Simulation summary

Cd2Zn2S3Se in #156 by MACE-MPA-0 (machine-learned potential) -> formation energy -0.69 eV per atom
Hf8C3N3 in #8, ordered Cm structure with 67% unlike-atom pairs by SevenNet-0 (machine-learned potential) -> formation energy -1.23 eV per atom
YInN2 in #123 by PET-OMAD-S (machine-learned potential) -> formation energy -0.82 eV per atom
Y4PSe3 in Pm-3m by DFT-LDA -> formation energy -1.91 eV per atom
HfTiO4 in #115 by DFT (r2SCAN) -> formation energy -3.51 eV per atom; vs measured: HfTiO4 (orthorhombic alpha-PbO2 type, disordered, Pbcn): formation enthalpy -2034 kJ/mol (powder, 298 K, oxide-melt solution calorimetry with tabulated oxide enthalpies)
Al4HfZrC5 in #160 by optB88-vdW (remark: doubtful: it includes the strain energy of another functional's geometry) -> formation energy -0.60 eV per atom
HfNbN2 in P-6m2 by DFT (PBE) -> formation energy -1.41 eV per atom
Ag3Fe in #225 by AM05 -> formation energy 0.35 eV per atom